Relaxed structures from a DFT study of Co on Bi's site in Bi2Te3 (R-3m)

They can include metastable forms and reference structures, such as a clean host or a free molecule. Learned potentials proposed many of the starting structures, and made any amorphous part.

A periodic cell (Bi19CoTe30, charge -2, atomic moments summing to 1.9 μB), relaxed in r2SCAN+rVV10 with forces of up to 0.19 eV/Å left:
50
Lattice="-10.9873 3.8061 0 -2.1975 6.3435 -10.4599 -2.1975 -8.8809 -10.4599" pbc="T T T"
Bi -13.176 -0.008 -18.854
Bi -8.735 0.056 -18.879
Te -10.969 -1.279 -17.134
Te -6.584 -1.279 -17.131
Te -13.173 2.519 -17.145
Te -13.157 -2.486 -14.254
Te -4.358 -2.486 -14.27
Te -6.556 1.318 -14.26
Te -8.745 -2.481 -14.241
Te -10.938 1.316 -14.209
Te -13.164 5.125 -14.226
Te -8.82 5.082 -14.223
Bi -10.966 -3.78 -12.511
Bi -6.544 -3.788 -12.493
Bi -13.137 0.026 -12.507
Bi -8.701 0.005 -12.462
Bi -4.379 0.012 -12.505
Bi -6.612 3.842 -12.509
Bi -13.21 7.651 -12.513
Bi -11.045 3.775 -12.412
Te -8.777 -5.076 -10.476
Te -10.965 -1.256 -10.491
Te -6.51 -1.311 -10.454
Te -4.394 2.536 -10.454
Te -8.788 2.559 -10.454
Te -6.589 6.338 -10.464
Te -4.387 -4.926 -10.397
Te -2.3 -1.308 -10.371
Te -10.981 6.357 -10.443
Bi -2.169 -6.282 -8.398
Bi -8.685 -2.566 -8.402
Bi -11.047 1.24 -8.391
Bi -6.558 1.184 -8.371
Bi -2.251 1.191 -8.385
Bi -8.796 5.059 -8.398
Bi -4.381 5.064 -8.397
Co -4.325 -2.577 -8.225
Te -6.35 -3.729 -6.904
Te -4.406 -0.318 -6.862
Te -2.379 -3.742 -6.838
Te -8.807 -0.062 -6.658
Te -6.592 3.747 -6.66
Te -2.213 3.761 -6.66
Te -11.021 3.748 -6.646
Te -2.192 -1.187 -3.771
Te -8.766 2.576 -3.796
Te -4.359 2.555 -3.799
Bi -6.595 1.258 -2.05
Bi -2.184 1.375 -1.989
Te -10.977 3.808 -0.012

A periodic cell (Bi19CoTe30, charge -1, atomic moments summing to 2.7 μB), relaxed in r2SCAN+rVV10:
50
Lattice="-10.9873 3.8061 0 -2.1975 6.3435 -10.4599 -2.1975 -8.8809 -10.4599" pbc="T T T"
Bi -13.202 -0.024 -18.857
Bi -8.762 0.024 -18.872
Te -11.001 -1.296 -17.14
Te -6.621 -1.302 -17.105
Te -13.209 2.515 -17.146
Te -4.388 -2.477 -14.281
Te -6.597 1.351 -14.27
Te -13.174 -2.498 -14.244
Te -8.771 -2.496 -14.242
Te -11.021 1.33 -14.249
Te -13.187 5.157 -14.236
Bi -10.988 -3.791 -12.498
Bi -6.578 -3.763 -12.494
Bi -13.171 0.038 -12.525
Bi -8.764 0.012 -12.478
Bi -4.417 0.025 -12.524
Bi -11.054 3.805 -12.478
Bi -6.658 3.846 -12.506
Bi -13.189 7.642 -12.481
Te -8.792 -5.072 -10.463
Te -11.003 -1.256 -10.472
Te -6.621 -1.258 -10.527
Te -4.422 2.548 -10.462
Te -13.183 2.582 -10.514
Te -8.817 2.556 -10.466
Te -10.987 6.368 -10.453
Te -6.603 6.357 -10.451
Te -2.217 -8.862 -10.45
Te -4.417 -4.644 -10.155
Bi -2.227 -6.33 -8.4
Bi -8.764 -2.57 -8.421
Bi -6.618 1.166 -8.434
Bi -2.254 1.171 -8.449
Bi -11.073 1.252 -8.415
Bi -4.403 5.039 -8.384
Bi -8.794 5.058 -8.388
Co -4.43 -2.892 -8.016
Te -4.437 -0.41 -6.984
Te -6.552 -3.817 -6.738
Te -2.323 -3.798 -6.724
Te -8.841 -0.049 -6.68
Te -6.611 3.718 -6.666
Te -2.232 3.727 -6.67
Te -11.034 3.763 -6.675
Te -6.589 -1.205 -3.809
Te -8.78 2.588 -3.793
Te -4.366 2.577 -3.813
Te -2.194 -1.151 -3.749
Bi -6.592 1.271 -2.07
Bi -2.208 1.309 -2.049

A periodic cell (Bi37CoTe57, charge -1, atomic moments summing to 2.7 μB), relaxed in r2SCAN+rVV10:
95
Lattice="-4.3949 10.1496 -10.4599 -15.3822 3.8061 0 -4.3949 12.687 10.4599" pbc="T T T"
Bi -17.591 12.66 -8.437
Bi -13.195 12.677 -8.43
Bi -8.801 12.67 -8.434
Te -4.398 7.576 -6.75
Te -15.383 11.389 -6.745
Te -10.992 11.394 -6.739
Te -6.592 11.398 -6.739
Te -17.578 15.207 -6.743
Te -13.179 15.212 -6.744
Te -8.788 15.215 -6.725
Te -13.183 17.78 -3.786
Te -10.982 6.345 -3.73
Te -6.579 6.36 -3.703
Te -17.587 10.147 -3.72
Te -13.178 10.148 -3.734
Te -8.777 10.143 -3.723
Te -4.395 10.145 -3.731
Te -15.4 13.953 -3.727
Te -11.004 13.966 -3.748
Te -6.598 13.961 -3.743
Te -17.581 17.762 -3.739
Te -8.787 17.774 -3.743
Bi -11.005 16.491 -2.071
Bi -13.173 20.275 -2.063
Bi -13.171 5.074 -2.035
Bi -8.771 5.078 -2.027
Bi -4.379 5.119 -1.987
Bi -15.362 8.878 -2.034
Bi -10.967 8.886 -2.031
Bi -6.57 8.911 -1.993
Bi -17.562 12.688 -2.019
Bi -13.152 12.7 -2.045
Bi -8.733 12.664 -1.995
Bi -19.772 16.492 -2.041
Bi -15.427 16.463 -1.989
Bi -6.598 16.489 -2.044
Bi -17.573 20.299 -2.045
Bi -8.793 20.304 -2.044
Te -10.989 3.796 -0.004
Te -6.594 3.81 0.007
Te -2.196 3.819 0.012
Te -13.186 7.602 -0.01
Te -8.786 7.603 -0.004
Te -15.384 11.395 -0.014
Te -10.981 11.408 -0.009
Te -6.6 11.416 -0.049
Te -17.587 15.204 -0.038
Te -13.178 15.21 -0.01
Te -8.803 15.215 -0.021
Te -19.78 19.022 -0.023
Te -15.382 19.032 -0.013
Te -10.985 19.02 -0.003
Te -21.984 22.829 -0.012
Te -17.58 22.827 -0.006
Te -13.191 22.83 0.006
Te -8.794 22.833 -0.002
Te -4.405 8.004 0.267
Bi -15.392 6.341 2.03
Bi -10.984 6.327 2.027
Bi -6.567 6.369 2.038
Bi -13.19 10.133 2.018
Bi -8.741 10.121 2.024
Bi -17.613 10.185 2.037
Bi -15.453 13.916 2.016
Bi -11.011 13.928 2.012
Bi -6.59 13.853 1.993
Bi -17.628 17.662 1.991
Bi -13.212 17.729 2.007
Bi -8.796 17.71 2.014
Bi -19.797 21.521 2.023
Bi -15.413 21.529 2.03
Bi -11.007 21.538 2.017
Co -4.402 9.824 2.326
Te -19.789 16.077 3.388
Te -17.692 12.736 3.646
Te -15.387 8.881 3.715
Te -10.966 8.876 3.701
Te -6.484 8.914 3.67
Te -13.202 12.668 3.707
Te -8.785 12.664 3.718
Te -6.58 16.425 3.705
Te -15.399 16.453 3.706
Te -10.996 16.468 3.712
Te -17.601 20.236 3.706
Te -13.191 20.265 3.72
Te -15.388 11.422 6.728
Te -10.981 11.443 6.727
Te -6.59 11.468 6.721
Te -17.584 15.227 6.725
Te -13.186 15.224 6.739
Te -19.779 19.014 6.727
Te -8.791 15.325 6.798
Bi -15.386 13.954 8.424
Bi -10.991 13.96 8.463
Bi -6.571 13.974 8.463

A periodic cell (Bi19CoTe30, charge +1, net moment 1 μB), relaxed in HSE06 with forces of up to 0.10 eV/Å left:
50
Lattice="-10.9873 3.8061 0 -2.1975 6.3435 -10.4599 -2.1975 -8.8809 -10.4599" pbc="T T T"
Te -4.403 -2.532 -20.906
Bi -8.715 -0.018 -18.895
Bi -13.159 0.016 -18.812
Te -10.945 -1.253 -17.128
Te -6.574 -1.292 -17.14
Te -13.161 2.526 -17.139
Te -4.354 -2.487 -14.262
Te -13.179 -2.522 -14.22
Te -8.758 -2.503 -14.227
Te -10.946 1.275 -14.162
Te -6.59 1.325 -14.206
Te -13.18 5.118 -14.196
Te -8.845 5.069 -14.161
Bi -10.988 -3.805 -12.477
Bi -6.565 -3.779 -12.526
Bi -13.184 -0.018 -12.528
Bi -8.805 0.008 -12.536
Bi -4.403 0.011 -12.495
Bi -10.999 3.872 -12.462
Bi -13.194 7.63 -12.45
Bi -6.63 3.8 -12.441
Te -8.772 -5.081 -10.465
Te -10.973 -1.267 -10.47
Te -4.423 2.527 -10.434
Te -8.795 2.566 -10.426
Te -11.013 6.337 -10.429
Te -6.601 6.351 -10.421
Te -4.373 -4.812 -10.278
Te -6.33 -1.41 -10.29
Te -2.441 -1.376 -10.279
Co -4.388 -2.527 -8.768
Bi -2.193 -6.336 -8.447
Bi -8.724 -2.5 -8.42
Bi -6.622 1.204 -8.4
Bi -2.231 1.201 -8.397
Bi -11.06 1.284 -8.44
Bi -4.377 5.033 -8.352
Bi -8.771 5.052 -8.344
Te -6.175 -3.575 -7.136
Te -2.603 -3.607 -7.112
Te -4.451 -0.463 -7.029
Te -8.857 -0.048 -6.672
Te -2.2 3.748 -6.655
Te -11.027 3.758 -6.671
Te -6.592 3.736 -6.642
Te -4.394 2.557 -3.773
Te -2.216 -1.195 -3.727
Te -8.786 2.563 -3.74
Bi -2.216 1.27 -2.051
Bi -6.606 1.324 -1.983

A periodic cell (Bi19CoTe30, charge +1, net moment 1 μB), relaxed in HSE06 with forces of up to 0.11 eV/Å left:
50
Lattice="-10.9873 3.8061 0 -2.1975 6.3435 -10.4599 -2.1975 -8.8809 -10.4599" pbc="T T T"
Te -4.404 -2.526 -20.905
Bi -8.746 -0.006 -18.877
Bi -13.169 0.01 -18.818
Te -13.179 2.531 -17.153
Te -10.963 -1.271 -17.129
Te -6.583 -1.289 -17.142
Te -4.366 -2.492 -14.263
Te -13.168 -2.514 -14.241
Te -8.775 -2.504 -14.237
Te -10.948 1.297 -14.205
Te -6.58 1.309 -14.224
Te -13.175 5.118 -14.208
Te -8.828 5.099 -14.174
Bi -10.986 -3.798 -12.48
Bi -6.572 -3.792 -12.534
Bi -13.177 -0.013 -12.545
Bi -8.815 0.022 -12.55
Bi -4.394 0.009 -12.499
Bi -6.606 3.812 -12.474
Bi -11.008 3.854 -12.452
Bi -13.205 7.624 -12.484
Te -8.78 -5.065 -10.46
Te -10.972 -1.258 -10.47
Te -4.39 -4.947 -10.402
Te -8.788 2.541 -10.424
Te -4.415 2.525 -10.435
Te -11.016 6.332 -10.433
Te -6.6 6.349 -10.436
Te -6.388 -1.381 -10.348
Te -2.347 -1.338 -10.328
Co -4.415 -2.531 -8.73
Bi -2.198 -6.345 -8.459
Bi -8.713 -2.529 -8.395
Bi -6.593 1.215 -8.37
Bi -2.231 1.215 -8.372
Bi -11.037 1.289 -8.435
Bi -4.379 5.043 -8.358
Bi -8.781 5.055 -8.361
Te -6.303 -3.684 -6.988
Te -2.538 -3.637 -7.018
Te -4.431 -0.304 -6.853
Te -8.832 -0.047 -6.662
Te -11.015 3.764 -6.663
Te -2.199 3.763 -6.656
Te -6.595 3.75 -6.648
Te -2.216 -1.222 -3.755
Te -4.394 2.537 -3.789
Te -8.787 2.566 -3.745
Bi -6.595 1.312 -1.993
Bi -2.195 1.307 -2.04

A periodic cell (Bi19CoTe30), relaxed in HSE06:
50
Lattice="-10.9873 3.8061 0 -2.1975 6.3435 -10.4599 -2.1975 -8.8809 -10.4599" pbc="T T T"
Te -4.403 -2.523 -20.903
Bi -8.737 0.021 -18.899
Bi -13.182 0.018 -18.818
Te -13.182 2.535 -17.157
Te -6.591 -1.287 -17.147
Te -10.963 -1.249 -17.139
Te -13.181 -2.511 -14.201
Te -8.752 -2.488 -14.217
Te -4.352 -2.486 -14.241
Te -6.581 1.323 -14.196
Te -13.173 5.123 -14.177
Te -8.832 5.071 -14.16
Te -10.947 1.286 -14.144
Bi -10.979 -3.794 -12.481
Bi -6.566 -3.777 -12.511
Bi -13.183 -0.007 -12.49
Bi -8.802 0.028 -12.525
Bi -4.401 0.014 -12.476
Bi -10.978 3.876 -12.464
Bi -13.183 7.642 -12.452
Bi -6.609 3.814 -12.446
Te -8.781 -5.084 -10.471
Te -10.972 -1.267 -10.473
Te -4.411 2.529 -10.437
Te -8.801 2.561 -10.428
Te -10.995 6.341 -10.428
Te -6.597 6.343 -10.432
Te -4.391 -4.8 -10.302
Te -6.316 -1.446 -10.287
Te -2.467 -1.397 -10.254
Co -4.4 -2.551 -8.756
Bi -2.223 -6.303 -8.447
Bi -8.725 -2.524 -8.424
Bi -6.609 1.177 -8.414
Bi -2.23 1.199 -8.406
Bi -11.071 1.281 -8.433
Bi -4.39 5.044 -8.358
Bi -8.775 5.06 -8.354
Te -6.183 -3.598 -7.14
Te -2.627 -3.589 -7.116
Te -4.424 -0.497 -7.084
Te -8.857 -0.056 -6.684
Te -6.594 3.717 -6.657
Te -11.023 3.758 -6.67
Te -2.218 3.751 -6.659
Te -4.375 2.549 -3.759
Te -2.188 -1.213 -3.726
Te -8.772 2.568 -3.739
Bi -6.591 1.306 -1.993
Bi -2.205 1.264 -2.044

A periodic cell (Bi19CoTe30, charge -1, net moment 3 μB), relaxed in HSE06:
50
Lattice="-10.9873 3.8061 0 -2.1975 6.3435 -10.4599 -2.1975 -8.8809 -10.4599" pbc="T T T"
Bi -8.757 0.03 -18.885
Bi -13.187 0 -18.849
Te -10.983 -1.283 -17.159
Te -6.598 -1.292 -17.154
Te -13.188 2.519 -17.162
Te -13.167 -2.504 -14.217
Te -8.755 -2.492 -14.218
Te -4.355 -2.486 -14.236
Te -10.94 1.291 -14.165
Te -6.582 1.319 -14.218
Te -13.171 5.118 -14.2
Te -8.803 5.098 -14.206
Bi -10.976 -3.789 -12.492
Bi -6.565 -3.786 -12.502
Bi -13.163 0 -12.494
Bi -8.767 0.015 -12.496
Bi -4.395 0.023 -12.499
Bi -6.623 3.838 -12.485
Bi -13.199 7.643 -12.484
Bi -11.023 3.826 -12.428
Te -2.203 -8.877 -10.46
Te -8.785 -5.075 -10.469
Te -10.979 -1.268 -10.479
Te -8.788 2.554 -10.454
Te -6.593 6.338 -10.457
Te -4.401 -4.903 -10.373
Te -6.431 -1.367 -10.377
Te -2.263 -1.28 -10.418
Te -4.407 2.534 -10.449
Te -10.984 6.354 -10.45
Co -4.473 -2.566 -8.547
Bi -2.211 -6.293 -8.42
Bi -8.724 -2.558 -8.412
Bi -6.587 1.184 -8.397
Bi -2.248 1.2 -8.414
Bi -11.064 1.256 -8.418
Bi -8.79 5.052 -8.397
Bi -4.396 5.05 -8.391
Te -6.409 -3.749 -6.906
Te -2.449 -3.695 -6.942
Te -4.413 -0.3 -6.908
Te -8.829 -0.056 -6.687
Te -6.605 3.743 -6.678
Te -11.021 3.757 -6.684
Te -2.22 3.756 -6.683
Te -8.776 2.571 -3.76
Te -4.367 2.569 -3.771
Te -2.188 -1.194 -3.738
Bi -6.592 1.273 -2.04
Bi -2.198 1.311 -2.029

A periodic cell (Bi19CoTe30, charge -2, net moment 2 μB), relaxed in HSE06:
50
Lattice="-10.9873 3.8061 0 -2.1975 6.3435 -10.4599 -2.1975 -8.8809 -10.4599" pbc="T T T"
Bi -13.199 -0.015 -18.861
Bi -8.763 0.063 -18.859
Te -11.007 -1.292 -17.159
Te -13.197 2.519 -17.163
Te -6.609 -1.276 -17.137
Te -13.177 -2.486 -14.209
Te -8.765 -2.479 -14.21
Te -4.382 -2.473 -14.232
Te -10.999 1.317 -14.195
Te -6.582 1.342 -14.243
Te -13.177 5.146 -14.204
Te -8.789 5.132 -14.231
Bi -10.98 -3.777 -12.496
Bi -6.558 -3.767 -12.46
Bi -13.165 0.027 -12.488
Bi -8.738 0.014 -12.463
Bi -4.401 0.034 -12.51
Bi -6.649 3.859 -12.494
Bi -13.209 7.664 -12.488
Bi -11.052 3.792 -12.43
Te -2.205 -8.872 -10.463
Te -8.795 -5.063 -10.461
Te -6.584 -1.253 -10.489
Te -10.993 -1.248 -10.484
Te -2.209 -1.228 -10.474
Te -8.802 2.571 -10.473
Te -4.412 2.555 -10.455
Te -6.608 6.347 -10.466
Te -10.982 6.379 -10.459
Te -4.419 -4.823 -10.306
Bi -2.198 -6.279 -8.383
Bi -8.719 -2.577 -8.392
Bi -11.071 1.23 -8.39
Bi -6.574 1.176 -8.39
Bi -2.284 1.178 -8.413
Bi -8.809 5.058 -8.409
Bi -4.403 5.067 -8.399
Co -4.412 -2.715 -8.157
Te -4.427 -0.316 -6.912
Te -6.494 -3.79 -6.809
Te -2.338 -3.775 -6.796
Te -8.818 -0.052 -6.679
Te -11.042 3.758 -6.684
Te -6.613 3.757 -6.683
Te -2.237 3.763 -6.691
Te -8.779 2.591 -3.771
Te -4.36 2.598 -3.758
Te -2.203 -1.145 -3.725
Bi -6.601 1.27 -2.048
Bi -2.204 1.363 -1.986

A periodic cell (Bi19CoTe30, charge +2), relaxed in HSE06:
50
Lattice="-10.9873 3.8061 0 -2.1975 6.3435 -10.4599 -2.1975 -8.8809 -10.4599" pbc="T T T"
Te -4.403 -2.538 -20.907
Bi -8.684 -0.031 -18.887
Bi -13.139 0.013 -18.807
Te -6.543 -1.285 -17.139
Te -10.919 -1.245 -17.126
Te -13.14 2.533 -17.142
Te -4.364 -2.496 -14.279
Te -13.189 -2.531 -14.226
Te -8.765 -2.518 -14.227
Te -10.961 1.273 -14.183
Te -6.593 1.321 -14.218
Te -13.194 5.107 -14.202
Te -8.862 5.072 -14.159
Bi -13.195 -0.023 -12.554
Bi -8.818 0.004 -12.568
Bi -10.997 -3.813 -12.473
Bi -6.56 -3.789 -12.535
Bi -4.415 0.003 -12.508
Bi -11.012 3.873 -12.474
Bi -6.645 3.788 -12.45
Bi -13.22 7.626 -12.448
Te -8.768 -5.077 -10.455
Te -10.962 -1.256 -10.474
Te -4.431 2.524 -10.432
Te -8.8 2.574 -10.426
Te -11.028 6.326 -10.427
Te -6.597 6.361 -10.412
Te -6.289 -1.422 -10.26
Te -2.483 -1.395 -10.258
Te -4.36 -4.744 -10.231
Co -4.381 -2.515 -8.753
Bi -2.173 -6.329 -8.458
Bi -8.71 -2.483 -8.42
Bi -6.625 1.207 -8.403
Bi -2.229 1.197 -8.382
Bi -11.054 1.294 -8.441
Bi -8.764 5.047 -8.326
Bi -4.362 5.034 -8.345
Te -2.611 -3.595 -7.131
Te -6.135 -3.531 -7.146
Te -4.468 -0.498 -7.034
Te -8.865 -0.033 -6.668
Te -2.181 3.741 -6.65
Te -11.022 3.764 -6.664
Te -6.578 3.737 -6.641
Te -4.408 2.551 -3.769
Te -2.237 -1.208 -3.732
Te -8.805 2.552 -3.734
Bi -2.228 1.255 -2.063
Bi -6.62 1.333 -1.97

A periodic cell (Bi19CoTe30, net moment 2 μB), relaxed in HSE06:
50
Lattice="-10.9873 3.8061 0 -2.1975 6.3435 -10.4599 -2.1975 -8.8809 -10.4599" pbc="T T T"
Bi -8.769 0.013 -18.869
Bi -13.178 0.012 -18.834
Te -13.202 2.528 -17.165
Te -10.977 -1.276 -17.136
Te -6.6 -1.289 -17.142
Te -13.165 -2.506 -14.228
Te -8.759 -2.501 -14.237
Te -4.351 -2.489 -14.247
Te -10.94 1.289 -14.176
Te -6.572 1.313 -14.216
Te -13.177 5.122 -14.191
Te -8.812 5.097 -14.194
Bi -10.979 -3.8 -12.49
Bi -6.567 -3.799 -12.525
Bi -13.179 -0.018 -12.5
Bi -8.806 0.021 -12.544
Bi -4.39 0.011 -12.483
Bi -6.604 3.827 -12.475
Bi -13.19 7.634 -12.478
Bi -10.991 3.853 -12.44
Te -8.779 -5.072 -10.467
Te -10.973 -1.274 -10.474
Te -2.201 -8.865 -10.446
Te -4.399 -4.951 -10.406
Te -2.311 -1.308 -10.363
Te -4.408 2.532 -10.439
Te -8.788 2.551 -10.44
Te -10.99 6.347 -10.441
Te -6.591 6.34 -10.446
Te -6.364 -1.402 -10.302
Co -4.439 -2.52 -8.683
Bi -2.233 -6.33 -8.468
Bi -8.727 -2.544 -8.386
Bi -6.587 1.2 -8.368
Bi -2.239 1.222 -8.378
Bi -11.052 1.286 -8.447
Bi -8.782 5.06 -8.385
Bi -4.399 5.052 -8.37
Te -2.558 -3.622 -7.036
Te -6.35 -3.725 -6.946
Te -4.414 -0.304 -6.883
Te -8.844 -0.054 -6.67
Te -6.605 3.749 -6.656
Te -11.016 3.757 -6.675
Te -2.215 3.765 -6.666
Te -2.183 -1.233 -3.757
Te -8.768 2.564 -3.752
Te -4.377 2.562 -3.78
Bi -6.594 1.293 -2.005
Bi -2.196 1.291 -2.048

A periodic cell (Bi19CoTe30, net moment 4 μB), relaxed in HSE06 with forces of up to 0.12 eV/Å left:
50
Lattice="-10.9873 3.8061 0 -2.1975 6.3435 -10.4599 -2.1975 -8.8809 -10.4599" pbc="T T T"
Bi -8.73 0.019 -18.896
Bi -13.17 -0.002 -18.846
Te -10.959 -1.269 -17.154
Te -6.581 -1.28 -17.154
Te -13.167 2.523 -17.159
Te -4.369 -2.49 -14.253
Te -13.179 -2.51 -14.234
Te -8.77 -2.502 -14.227
Te -10.94 1.285 -14.184
Te -6.582 1.311 -14.225
Te -13.184 5.105 -14.209
Te -8.835 5.082 -14.184
Bi -10.992 -3.793 -12.493
Bi -6.574 -3.794 -12.516
Bi -13.17 -0.011 -12.528
Bi -8.765 0.002 -12.51
Bi -4.408 0.012 -12.504
Bi -6.63 3.822 -12.477
Bi -13.224 7.633 -12.498
Bi -11.026 3.821 -12.445
Te -8.784 -5.072 -10.47
Te -10.975 -1.264 -10.481
Te -6.6 6.341 -10.457
Te -4.385 -4.932 -10.395
Te -6.432 -1.359 -10.375
Te -4.413 2.531 -10.444
Te -8.795 2.555 -10.447
Te -11.005 6.347 -10.448
Te -2.34 -1.318 -10.348
Co -4.392 -2.509 -8.569
Bi -2.181 -6.313 -8.428
Bi -8.7 -2.541 -8.41
Bi -6.579 1.197 -8.385
Bi -2.244 1.205 -8.386
Bi -11.053 1.261 -8.414
Bi -8.783 5.057 -8.383
Bi -4.382 5.051 -8.382
Te -6.347 -3.722 -6.948
Te -2.441 -3.701 -6.941
Te -4.414 -0.276 -6.871
Te -8.82 -0.051 -6.677
Te -11.013 3.761 -6.675
Te -6.597 3.752 -6.671
Te -2.204 3.769 -6.673
Te -8.797 2.564 -3.762
Te -4.396 2.56 -3.775
Te -2.222 -1.192 -3.748
Bi -6.619 1.289 -2.017
Bi -2.218 1.335 -2.02
Te -0.008 0.002 -0.002

A periodic cell (Bi19CoTe30, charge -1, net moment 1 μB), relaxed in HSE06:
50
Lattice="-10.9873 3.8061 0 -2.1975 6.3435 -10.4599 -2.1975 -8.8809 -10.4599" pbc="T T T"
Bi -13.193 0.005 -18.84
Bi -8.775 0.049 -18.839
Te -13.211 2.522 -17.158
Te -10.997 -1.3 -17.15
Te -6.594 -1.283 -17.144
Te -13.164 -2.504 -14.21
Te -8.752 -2.492 -14.228
Te -4.354 -2.487 -14.236
Te -10.934 1.287 -14.198
Te -6.575 1.326 -14.233
Te -13.179 5.133 -14.196
Te -8.769 5.13 -14.238
Bi -8.794 0.036 -12.551
Bi -10.975 -3.797 -12.487
Bi -6.565 -3.773 -12.497
Bi -13.161 -0.005 -12.481
Bi -4.399 0.018 -12.491
Bi -6.637 3.851 -12.483
Bi -13.181 7.646 -12.47
Bi -11.015 3.839 -12.432
Te -2.198 -8.867 -10.457
Te -8.782 -5.074 -10.46
Te -10.969 -1.27 -10.483
Te -4.409 2.541 -10.453
Te -13.154 2.583 -10.502
Te -8.775 2.557 -10.472
Te -6.59 6.338 -10.469
Te -10.968 6.36 -10.466
Te -4.401 -4.816 -10.311
Te -6.339 -1.422 -10.276
Co -4.49 -2.599 -8.631
Bi -2.234 -6.285 -8.449
Bi -8.726 -2.582 -8.378
Bi -6.602 1.158 -8.413
Bi -2.249 1.185 -8.444
Bi -11.07 1.264 -8.446
Bi -8.775 5.05 -8.394
Bi -4.402 5.053 -8.383
Te -2.565 -3.615 -7.064
Te -4.417 -0.432 -7.033
Te -6.472 -3.791 -6.838
Te -8.845 -0.059 -6.685
Te -6.597 3.74 -6.672
Te -2.231 3.738 -6.691
Te -11.024 3.758 -6.7
Te -8.767 2.577 -3.766
Te -4.35 2.584 -3.773
Te -2.174 -1.188 -3.739
Bi -6.582 1.272 -2.048
Bi -2.196 1.284 -2.042

A periodic cell (Bi19CoTe30, charge -1, net moment 3 μB), relaxed in HSE06:
50
Lattice="-10.9873 3.8061 0 -2.1975 6.3435 -10.4599 -2.1975 -8.8809 -10.4599" pbc="T T T"
Bi -13.19 0 -18.857
Bi -8.77 0.031 -18.871
Te -10.992 -1.291 -17.164
Te -6.602 -1.288 -17.151
Te -13.195 2.514 -17.172
Te -13.163 -2.504 -14.221
Te -8.755 -2.5 -14.226
Te -4.358 -2.49 -14.244
Te -10.943 1.279 -14.176
Te -6.577 1.322 -14.237
Te -13.178 5.119 -14.21
Te -8.787 5.112 -14.222
Bi -10.978 -3.796 -12.493
Bi -6.563 -3.782 -12.506
Bi -13.165 -0.003 -12.495
Bi -8.765 0.012 -12.517
Bi -4.398 0.021 -12.51
Bi -6.626 3.847 -12.49
Bi -13.186 7.643 -12.492
Bi -11.027 3.828 -12.433
Te -8.785 -5.072 -10.472
Te -10.979 -1.268 -10.482
Te -2.225 -1.256 -10.451
Te -4.402 2.538 -10.459
Te -8.782 2.556 -10.474
Te -6.591 6.337 -10.473
Te -10.978 6.354 -10.478
Te -4.404 -4.88 -10.351
Te -6.436 -1.356 -10.373
Co -4.502 -2.578 -8.552
Bi -2.22 -6.286 -8.428
Bi -8.732 -2.566 -8.409
Bi -11.062 1.248 -8.421
Bi -6.579 1.174 -8.409
Bi -2.251 1.2 -8.43
Bi -8.785 5.049 -8.41
Bi -4.398 5.053 -8.396
Te -6.45 -3.774 -6.869
Te -2.435 -3.704 -6.93
Te -4.405 -0.283 -6.898
Te -8.826 -0.055 -6.689
Te -6.606 3.747 -6.687
Te -11.019 3.758 -6.697
Te -2.221 3.757 -6.694
Te -2.182 -1.184 -3.755
Te -8.769 2.577 -3.772
Te -4.359 2.585 -3.78
Bi -6.587 1.272 -2.055
Bi -2.195 1.299 -2.047
Te -0.003 0.002 -0.013

A periodic cell (Bi19CoTe30, charge +1, net moment 1 μB), relaxed in HSE06:
50
Lattice="-10.9873 3.8061 0 -2.1975 6.3435 -10.4599 -2.1975 -8.8809 -10.4599" pbc="T T T"
Bi -8.736 -0.024 -18.944
Bi -13.156 0.021 -18.841
Te -6.591 -1.285 -17.168
Te -13.186 2.539 -17.162
Te -10.946 -1.255 -17.147
Te -13.168 -2.509 -14.269
Te -8.777 -2.51 -14.255
Te -4.362 -2.502 -14.254
Te -10.936 1.278 -14.181
Te -6.575 1.266 -14.216
Te -13.185 5.084 -14.208
Te -8.839 5.07 -14.176
Bi -13.191 -0.05 -12.556
Bi -10.998 -3.803 -12.505
Bi -6.583 -3.83 -12.549
Bi -8.818 -0.011 -12.547
Bi -4.404 -0.013 -12.457
Bi -6.596 3.785 -12.494
Bi -13.242 7.614 -12.539
Bi -10.964 3.868 -12.45
Te -2.202 -8.871 -10.459
Te -8.784 -5.067 -10.485
Te -4.387 -5.123 -10.539
Te -10.965 -1.282 -10.468
Te -6.599 6.326 -10.458
Te -4.415 2.516 -10.439
Te -8.796 2.55 -10.424
Te -11.012 6.35 -10.449
Te -6.355 -1.395 -10.28
Te -2.438 -1.388 -10.221
Bi -2.203 -6.336 -8.478
Co -4.415 -2.3 -8.542
Bi -8.69 -2.501 -8.384
Bi -11.05 1.286 -8.41
Bi -8.791 5.051 -8.396
Bi -4.376 5.062 -8.377
Bi -6.551 1.241 -8.323
Bi -2.237 1.244 -8.327
Te -6.211 -3.667 -7.036
Te -2.548 -3.631 -6.999
Te -4.396 -0.151 -6.741
Te -11.012 3.754 -6.656
Te -6.596 3.787 -6.656
Te -2.189 3.807 -6.654
Te -8.822 -0.052 -6.642
Te -2.234 -1.295 -3.819
Te -8.797 2.557 -3.768
Te -4.42 2.556 -3.79
Bi -6.628 1.31 -1.988
Bi -2.221 1.336 -2.034
